Within GGA-PBEsol, bcc lithium metal is found to have an elastic stiffness coefficient c44 of 10.71 GPa and a νH of 0.360. When it is measured, the C44 is 10.8 GPa (single crystal) and the Poisson's ratio is 0.359 (bcc).

Within PET-OMat-S (machine-learned potential), ordered Sn0.5Ge0.5O2 (Cmmm, #65) (+1.2% uniaxial strain along [010]) is found to have a strain energy of 1.745 meV atom⁻¹ and a stress along the uniaxial loading direction (positive for tension) of 4.058 GPa.

NaSbTe2 (R-3m, #166) (+1.2% uniaxial strain along [0001]) was studied in CHGNet 0.3.0 (machine-learned potential), where its strain energy equals 0.088 meV atom⁻¹ and its stress along the uniaxial loading direction (positive for tension) equals 0.076 GPa.

ZrMoN2 (P-6m2, #187) was studied in SCAN, where its D(E) averaged from about 0.2 eV below to about 0.2 eV above EF equals 0.221 states/eV per atom and its average band velocity magnitude at EF equals 2.317 10⁵ m/s.

SnGeSi2O8 (C2/m, #12) was studied in rigid-ion Morse (force field), where its minimum optical phonon frequency ω_min at the Γ point (imaginary modes negative) equals -185.6 cm-1.

Within mBJ, Sr2SnS4 (Ama2, #40) (-1.2% biaxial strain in the (010) plane) (remark: doubtful) is found to have a hole effective mass mh* harmonically averaged over directions of 1.540 m_e.

Within MS2, HfV (P-6m2, #187) is found to have a total magnetic moment per atom of 0.63 Bohr magnetons per atom.

Within GGA-PBEsol, Pd3Zn3SnGe (Pm, #6) (+1.2% biaxial strain in the (001) plane) is found to have a mean atomic volume of 15.4 Å^3/atom.

RuCo2Ni2Si10 (R3m, #160) (+2.4% biaxial strain in the (0001) plane) was studied in GGA-PBEsol, where its D(E) averaged from about 0.4 eV below to about 0.4 eV above EF equals 0.324 states/eV per atom, its strain energy equals 11.58 meV atom⁻¹ and its average of the two in-plane principal stresses (tension taken as positive) equals 6.133 GPa.

alpha-silicon nitride (P31c, #159) (+1% biaxial strain in the (0001) plane) was studied in PET-OMat-S (machine-learned potential), where its strain energy equals 2.957 meV atom⁻¹ and its average of the two in-plane principal stresses (tension taken as positive) equals 4.444 GPa.

Sc8AlInN10 (P2/m) (+3% biaxial strain in the (001) plane) was studied in DFT-LDA, where its mean atomic volume equals 11.3 Å^3/atom.

Within GGA-PBE, hafnium orthosilicate (F-43m, #216) is found to have a lattice parameter a of 8.293 Å, a D_calc of 3.151 g/cm³ and a nearest-neighbor distance averaged over all atoms of 1.693 Å. Measurements on HfSiO4 (tetragonal, I41/amd) find a density of 7 g/cm³ (298 K).

YGaAl6N8 (C2/m) was studied in GGA-PBE, where its hole effective mass mh* harmonically averaged over directions equals 0.516 m_e.

Within GGA-PBE, Sc6GaN7 (Immm) (+1% biaxial strain in the (100) plane) is found to have a calculated energy band gap of 0.24 eV.

Within r²SCAN, Nb2O5 (Pbam) is found to have a mean atomic volume of 17.1 Å^3/atom. When Nb2O5 (C2/c) is measured, the volume is 11.91 Å³/atom (diffraction).

Within r²SCAN, MgAlCH (P4/mmm, #123) (+0.75% uniaxial strain along [110]) is found to have a mean atomic volume of 9.8 Å^3/atom.